[r²SCAN] triclinic O8 Sn1 Zr3 [P1, No. 1]: volumetric mass density = 6.07 g/cm3, energy of cohesion = 6.83 eV/atom
[r²SCAN] orthorhombic As2 Si2 Y5 [Cmce, No. 64]: volumetric mass density = 5.09 g/cm3, decomposition energy (negative if stable) = 34 meV/atom, energy of cohesion = 5.19 eV/atom, density of states at the Fermi level = 0.71 per eV per atom
[r²SCAN] orthorhombic Ni1 Sc2 Si3(112) surface [Pmmn, No. 59], spin polarization neglected: electron work function = 4.22 eV
[HSE06] orthorhombic O9 Pb3 Ti2 Zr1 [Pmm2, No. 25]: theoretical energy band gap = 3.48 eV
[HSE06] orthorhombic Bi1 Ca1 Li1 [Pnma, No. 62]: theoretical direct gap Eg^dir = 1.04 eV, theoretical SOC-corrected band gap = 0.47 eV
[the study of a defect (r2SCAN, against HSE06's band edges)] monoclinic As1 Be1 P1 Si1 [Cc, No. 9], point defect Si_P: E_form (mid-gap Fermi level, growth conditions favoring the defect) = 1.15 eV
[r²SCAN] hexagonal C3 Si1 Zr4 [P6_3/mmc, No. 194]: cell volume per atom = 14.7 A^3/atom
[r2SCAN+rVV10] monoclinic F8 Sn3 [P2_1/c, No. 14]: theoretical energy band gap = 3.76 eV
[HSE06] CaMnO3 [Pnma]: theoretical energy band gap = 2.59 eV; vs measured: band gap = 1.55 eV (onset of optical conductivity)
[r²SCAN] SrLaPt8B2 [P6/mmm], (10-11) surface: electron work function = 4.16 eV
[r²SCAN] orthorhombic Cl1 O4 Sr2 V1 [Pbcm, No. 57]: volumetric mass density = 3.83 g/cm3, decomposition energy (negative if stable) = -19 meV/atom, energy of cohesion = 5.74 eV/atom
[r²SCAN] Hf3ZrN2 [Pm]: cell volume per atom = 15.5 A^3/atom
[r²SCAN] tetragonal Nb4 O5(201) surface [P4_2/nmc, No. 137]: adsorption energy of intact H2 (r²SCAN) = -0.35 eV
[r²SCAN] orthorhombic B1 Ga1 O4 Pb1 [Pnma, No. 62]: volumetric mass density = 6.79 g/cm3, decomposition energy (negative if stable) = -26 meV/atom, energy of cohesion = 5.41 eV/atom
[r2SCAN+rVV10] orthorhombic Ba1 O3 Zn2 [Immm, No. 71]: me* = 0.34 m_e
[r²SCAN] hexagonal H1 Te1 Y1 [P-6m2, No. 187]: compression modulus = 73 GPa
[G₀W₀@r2SCAN] CdGa2O4 spinel, start: r²SCAN: minimum direct G0W0 band gap (r2SCAN starting point) = 3.94 eV, difference between the direct and fundamental band gaps (G0W0 from r2SCAN) = 0.12 eV; vs measured: band gap = 3.5 eV (powder, diffuse reflectance)
[r²SCAN] cubic Re1 Ti2 W1 [Fm-3m, No. 225]: volumetric mass density = 12.59 g/cm3, decomposition energy (negative if stable) = 155 meV/atom, energy of cohesion = 6.35 eV/atom, density of states at the Fermi level = 1.40 per eV per atom
[r²SCAN] orthorhombic Ca2 Ge3 Pd4 [Cmce, No. 64]: volumetric mass density = 7.43 g/cm3, decomposition energy (negative if stable) = 52 meV/atom, energy of cohesion = 4.29 eV/atom, density of states at the Fermi level = 0.42 per eV per atom
[G₀W₀@r2SCAN (with r2SCAN's spin-orbit coupling added)] dolomite-type MgSn(BO3)2: theoretical direct bandgap Eg,dir (G0W0 with SOC) = 7.10 eV, theoretical minimum direct gap minus fundamental gap from G0W0 with spin-orbit coupling = 0.07 eV
[r²SCAN] olivine-type Ca2SiSe4: modulus of elasticity in shear = 17 GPa, modulus of elasticity = 44 GPa
[r2SCAN+U] monoclinic Ca8 Fe6 O48 Pb1 Si16 Zn1 [C2, No. 5]: theoretical SOC-corrected band gap = 3.16 eV
[r2SCAN for the defects, against the other code's G0W0 band edges] monoclinic Li3 O6 Sb1 Zn2 [C2/m, No. 12]: Fermi-level limit for hole doping measured upward from the one-shot GW valence band top = 1.94 eV, n-type pinning energy below the G0W0 conduction band minimum = 1.96 eV
[r2SCAN+rVV10] orthorhombic Ba3 Bi2 Pd1(201) surface [Pnma, No. 62] (remark: may be polar): surface energy σ = 0.64 J m-2
[r2SCAN+rVV10] monoclinic Ca1 Si2 Zn2(11-2) surface [C2/m, No. 12]: surface energy σ = 0.89 J m-2
[r2SCAN+D4] monoclinic Bi1 Se1 Te1 [C2/m, No. 12]: magnetization M = 0.00 μB per atom
[RPBE] hexagonal Ge3 Mn5(0001) surface [P6_3/mcm, No. 193]: ΔE_ads of undissociated H2O at the RPBE level = -0.56 eV
[r²SCAN] tetragonal Ga3 Ti4 V1(110) surface [I4/mmm, No. 139]: surface energy σ = 2.26 J m-2
[r2SCAN+rVV10] orthorhombic Ca3 Cd4 Sn4 [Immm, No. 71]: Wulff shape elongation = 1.06, flatness of the crystal's equilibrium form = 1.085, dominant facet family's share of the equilibrium crystal shape (ECS) area = 34 %, weighted surface energy of the Wulff shape = 0.74 J m-2, formation energy of a 5-nanometer particle = -0.309 eV/atom, sphericity of the equilibrium crystal shape = 0.96
[PBEsol] Ba6Ca7 [R-3m]: magnetization M = 0.00 μB per atom
[r²SCAN] Tl24Zn7GeCl40 [I-4m2], (112) surface (remark: perhaps lowered by a distortion): surface energy σ = 0.14 J m-2
[r²SCAN] As1 Ga1: compression modulus = 72 GPa; vs measured: bulk modulus = 75.5 GPa